DFT results

In the lab, In2O3 (R-3c) shows a formation enthalpy of -925.92 kJ/mol (α, 298 K). At the DFT-r2SCAN level, corundum-type indium oxide shows an E_form of -1.9 eV atom⁻¹.

According to DFT-PBE, Pb2ZrSnO6 [#123] (remark: doubtful) has a m_h* (harmonic average over directions) of 1.587 m_e.

According to PET-MAD-S 1.6 (machine-learned potential), Mg2ZnO3 [#71] (+2% equibiaxial strain in (010)) has a volume of 10 A^3/atom.

According to HSE06@PBE, ordered Cd0.5Zn0.5Te [#156] (-2% [11-20] uniaxial strain) has a calculated min. direct gap of 1.290 eV.

According to DFT-PBEsol, CuPt-ordered InAlP2 [R3m] (at 2 GPa) (remark: without LO-TO splitting) has a maximum zone-center phonon frequency (no LO-TO splitting) of 431 cm-1.

At the DFT (LDA) level, SnF2 (stannous fluoride) [#225] (with the lattice vectors of PbF2) (remark: without LO-TO splitting) shows a maximum zone-center phonon frequency (no LO-TO splitting) of 216 cm-1.

According to MACE-MPA-0 (machine-learned potential), Co2PBr [P-6m2] (-1.5% biaxial strain in the (0001) plane) (remark: without LO-TO splitting) has a maximum zone-center phonon frequency (no LO-TO splitting) of 269 cm-1.

At the rev-vdW-DF2 level, SnGe7Se5Te3 [Pm] (+3% biaxial strain in the (001) plane) shows a maximum distance from Se to its first-shell neighbors of 2.765 angstrom and an ε_zz (z normal to the (001) plane) of -1.356 %.

According to DFT-PBE, YScN2 [#123] ([001]–[110] shear strain: +1.8%) has a ⟨d_NN⟩ of 2.361 angstrom, a shortest N–X distance (X in the first shell) of 2.361 angstrom and a maximum distance from N to its first-shell neighbors of 2.368 angstrom.

At the DFT-PBEsol level, PdCu3 [#47] shows a crystal density of 10.09 g/cm^3, a ⟨d_NN⟩ of 2.530 angstrom, a length of lattice vector a of 2.681 angstrom, a unit-cell parameter b of 3.455 angstrom, a lattice parameter c of 5.278 angstrom and an average Cu-site bond length (12 nearest neighbors) of 2.582 angstrom.

According to DFT-PBEsol, ordered Sc0.25Ga0.25Al0.5N [#111] (remark: without LO-TO splitting) has a maximum zone-center phonon frequency (no LO-TO splitting) of 699 cm-1.

According to DFT-PBEsol, CaSnO2S [#123] has an E_form of -1.6 eV atom⁻¹.

At the DFT-PBEsol level, ordered KCl0.75Br0.25 [#166] (+3% equibiaxial strain in (0001)) shows a length of lattice vector a of 4.600 angstrom, a lattice parameter c of 42.40 angstrom, a crystal density of 2.197 g/cm^3, a ⟨d_NN⟩ of 3.178 angstrom, a shortest K–X distance (X in the first shell) of 3.164 angstrom and a maximum distance from K to its first-shell neighbors of 3.266 angstrom.

Experiment gives unstrained GaP0.5As0.5 (alloy, F-43m) a band gap of 2.0 eV (300 K). According to DFT-HSE06, ordered GaP0.5As0.5 [#115] (with the lattice vectors of In2PAs) has a calculated E_gap of 0.2 eV.

According to PBE+D3(BJ), In2PAs [Pm] (Pm order with 56% unlike pairs) (remark: doubtful: it includes the strain energy of another functional's geometry) has an E_form of -0.2 eV atom⁻¹.

According to DFT (LDA), NbN [Fm-3m] has a N(E) within ~0.2 eV of E_F of 0.456 states/eV per atom and a mean magnitude of the group velocity on the Fermi surface of 8.705 10⁵ m/s.

According to DFT (LDA), a 2D slab of Ga2SeTe2 has a work function Φ of 5.3 eV.

According to PET-OMat-S (machine-learned potential), La2Se2HI [#25] (+1% equibiaxial strain in (100)) has a volume of 29 A^3/atom.

At the LAK level, Pb2Sn3C5 [#5] (remark: doubtful: it includes the strain energy of another functional's geometry) shows an E_form of 1.0 eV atom⁻¹.

According to DFT-PBE, GaAlNAs [#25] has a volume of 17 A^3/atom.

According to DFT-r2SCAN, ordered Y2Ga0.5Al0.5As3 [#156] has a calculated min. direct gap of 0.787 eV.

At the PET-MAD-S 1.6 (machine-learned potential) level, Cd2Zn2Se2TeS [P3m1] (remark: without LO-TO splitting) shows a maximum zone-center phonon frequency (no LO-TO splitting) of 306 cm-1.

At the EAM (force field) level, WMo6 [#148] (-1% equibiaxial strain in (0001)) shows an elastic strain energy of 4.481 meV/atom and an average in-plane stress (tensile positive) of -4.598 GPa.

According to LAK, ordered Si1.5Sn0.5C [#156] has a N(E) within ~0.2 eV of E_F of 0.213 states/eV per atom.

Experiment gives SrTiO3 (cubic perovskite, Pm-3m) at ambient pressure a smallest direct gap of 3.75 eV (Γ-Γ). At the DFT-PBEsol level, cubic strontium titanate (at 6 gigapascals) shows a calculated min. direct gap of 2.198 eV.

According to DFT (LDA), Hf2Ti2NbN5 [#160] has a volume of 10 A^3/atom.

As measured, AlN (F-43m) has a highest zone-centre phonon of 646 cm⁻¹ (film, infrared spectroscopic ellipsometry). At the DFT-PBEsol level, 3C-aluminum nitride (+1.6% equibiaxial strain in (001)) (remark: without LO-TO splitting) shows a maximum zone-center phonon frequency (no LO-TO splitting) of 644 cm-1.

At the PET-OMat-S (machine-learned potential) level, ScBiAl2O6 [P-3m1] (remark: without LO-TO splitting) shows a maximum zone-center phonon frequency (no LO-TO splitting) of 808 cm-1.

At the rev-vdW-DF2 level, CsAg2Cl3 [#63] shows an electron effective mass m* of 0.43 m_e.

According to DFT-PBE, Zr3Ta3Ga4 [Amm2] has a volume of 18 A^3/atom.

According to DFT-PBE, SiO2 (silica) [#33] has a maximum distance from O to its first-shell neighbors of 1.626 angstrom.

According to PBE+D3(BJ), HfPtS4 [P2/m] (+2% uniaxial strain along [100], other dimensions held) has a ⟨d_NN⟩ of 2.443 angstrom, a shortest Pt–X distance (X in the first shell) of 2.417 angstrom and a maximum distance from Pt to its first-shell neighbors of 2.439 angstrom.